DFT results

rhombohedral InY4N5 (R-3m, #166) (at the lattice parameters of Sc4InN5) was studied in PBE, where its average electron effective mass equals 0.25 mₑ.
hexagonal TaSTe (P-6m2, #187) was studied in PBE+rVV10L, where its N(EF) equals 1.381 states/eV per atom.
1T-HfSe2 was studied in PBE0, where its theoretical band gap equals 1.57 eV. In the lab, it shows a band gap of 1.13 eV (1T octahedral layered).
A nanosheet of GeSb2Te4 was studied in PET-OMat-S (machine-learned potential) (remark: without LO-TO splitting), where its top zone-centre optical mode equals 173 cm^-1.